Simulation summary

Formula & Symmetry & Case & Theory & Remark & Result & experiment \\
\hline
Sn$_3$S$_4$ (tin sulfide) & Pm$\bar{3}$m, no. 221 & - & r²SCAN & - & D$_{calc}$ 4.85 g/cm^3; ΔE vs. competing phases 228 meV atom⁻¹; cohesive energy (E$_{coh}$) 3.35 eV per atom; DOS(E$_F$) 0.46 per eV per atom & - \\
CsTi$_3$GeBi$_4$ & P6/mmm, no. 191 & - & r²SCAN & - & B$_0$ 28 GPa & - \\
CsLi$_2$Tl$_2$ScF$_8$ & P$\bar{3}$m1, no. 164 & - & r2SCAN, of the electrons alone, at long wavelengths & - & double refraction 0.013; refractive index n 1.620 & - \\
CaDy2Ta2WN6 & Pnma & - & r²SCAN & without scattering by electrons; metallic, and in good metals electrons carry most of the heat; the lattice part leaves out scattering by electrons, so may be too high & lattice contribution to the thermal conductivity along a at 300 K (Boltzmann transport, r2SCAN functional) 10.93 W/(m·K); κ$_{lat}$,b (300 K, BTE, r2SCAN) 5.88 W/(m·K); lattice contribution to the c-axis thermal conductivity at 300 K from Boltzmann transport theory at the r2SCAN level 6.90 W/(m·K); isotopically pure average lattice thermal conductivity at 300 K (r2SCAN, BTE) 8.00 W/(m·K); maximum directional lattice thermal conductivity at 300 K from the Boltzmann transport equation with r2SCAN 10.93 W/(m·K) & - \\
(111)-oriented TiAl3-type TaPd$_3$ surface & - & - & r²SCAN & - & work function Φ 4.5 eV & - \\
NaCuO (sodium copper oxide) & Cmme, no. 67 & temperature: 600, bands: hse06, doping: 21 & r2SCAN's bands fitted to HSE06's (with spin-orbit coupling) & - & signed HSE06+SOC energy gap of the underlying bands (negative = overlap) 2.42 eV & - \\
Na$_3$Au$_5$S$_4$ (sodium gold sulfide) & R$\bar{3}$m, no. 166 & (10$\bar{1}$1) slab & r²SCAN & - & VBM depth below vacuum 4.5 eV & - \\
Hf$_2$BeAs$_2$ (hafnium beryllium arsenide) & P6$_3$/mmc, no. 194 & (20$\bar{2}$3) slab & r²SCAN & perhaps lowered by a distortion & E$_{surf}$ 0.8 J m⁻² & - \\
Rb2Si4O9 & P-1 & temperature: 300 & Boltzmann equation in PET-MAD, on a structure that the potential relaxed and DFT didn't & - & ratio of coherences' conductivity κ$_C$ to total lattice thermal conductivity at 300 K (Boltzmann equation, machine-learned force field) 53.10 %; relative contribution of four-phonon processes to the scattering of heat-carrying modes at 300 K, from the Boltzmann transport equation with a machine-learned potential 19.4 %; phonon mean free path at 50% cumulative lattice thermal conductivity at 300 K (BTE, machine-learning potential) 1.1 nm; lattice thermal conductivity along the a axis at 300 K from the Boltzmann transport equation with a machine learning interatomic potential 0.95 W/(m·K); κ$_{lat}$ along the b axis at 300 K from the phonon Boltzmann equation with a machine-learned potential 1.00 W/(m·K); lattice contribution to the c-axis thermal conductivity at 300 K from Boltzmann transport theory with a machine learning potential (MLP) 0.46 W/(m·K) & - \\
Nd$_7$Mn$_9$O$_{28}$ (neodymium manganese oxide) & Pm, no. 6 & - & r2SCAN+U & 4f moments left out & largest local moment 3.27 Bohr magnetons; net magnetization 0.64 T; E(lowest non-FM order) − E(FM) 4 meV per magnetic atom & - \\
CsFeO$_2$ (cesium iron oxide) & I$\bar{4}$2d, no. 122 & - & r2SCAN+U & - & largest local moment 3.67 Bohr magnetons; net magnetization 0.00 T; E(lowest non-FM order) − E(FM) -344 meV per magnetic atom & CsFeO2 (Pbca): ordered moment 3.9 μB (for Fe, neutron powder diffraction) \\
Mo$_2$AlGe$_3$ (molybdenum aluminum germanide) & P4mm, no. 99 & - & r²SCAN & - & mean atomic volume 15 Å^3/atom & - \\
phosphoryl nitride & I2$_1$2$_1$2$_1$, no. 24 & - & HSE06 & - & theoretical band-gap energy 6.8 eV & - \\
BiSb3O6 & P213 & - & HSE06 & - & total magnetic moment per atom 0.0 Bohr magnetons per atom & - \\
RbTlZn$_3$O$_4$ (rubidium thallium zinc oxide) & C2, no. 5 & - & r²SCAN & - & mean atomic volume 16 Å^3/atom & - \\
Ba$_2$LaGaTe$_3$Se$_2$ & Ima2, no. 46 & - & r²SCAN & - & D$_{calc}$ 5.71 g/cm^3; ΔE vs. competing phases 92 meV atom⁻¹; cohesive energy (E$_{coh}$) 4.20 eV per atom & - \\